formula; space group; case; experiment; functional; remark; result
SnGe4O9; C2; -; -; AM05; -; "mean electronic relative permittivity 3.912; long-wavelength refractive index (mean over directions) 1.978"
Al4P2AsSb; Amm2; -0.75% biaxial strain in the (001) plane; -; r²SCAN; -; "energy relative to the unstrained cell 0.994 meV/atom; mean in-plane stress, positive in tension -0.920 GPa"
LaTlS2; R3m; -; -; RPA@r2SCAN; -; formation energy -1.7 eV per atom
Zn2GeSiP4; I-4; -; -; GGA-PBEsol; doubtful; static dielectric constant 13
LaAsO4; I41/a; at 1.5 GPa; -; r2SCAN+D3(BJ)-ATM; -; "lowest optical phonon at the zone centre (negative if imaginary) 113.3 cm⁻¹; mean electronic relative permittivity 3.740; long-wavelength refractive index (mean over directions) 1.934; birefringence (extraordinary less ordinary index) -0.013"
MoPd4; R-3m; +1.5% biaxial strain in the (0001) plane, other dimensions held; -; MEAM (force field); without LO-TO splitting; highest zone-center phonon frequency 247 cm⁻¹
BaRh2P2; I4/mmm; -; band gap 0 eV (a metal, no gap); DFT-LDA; -; theoretical band gap 0.0 eV
Na2HgBr2Cl2; Cmmm; -; -; SCAN; -; formation energy -1.4 eV per atom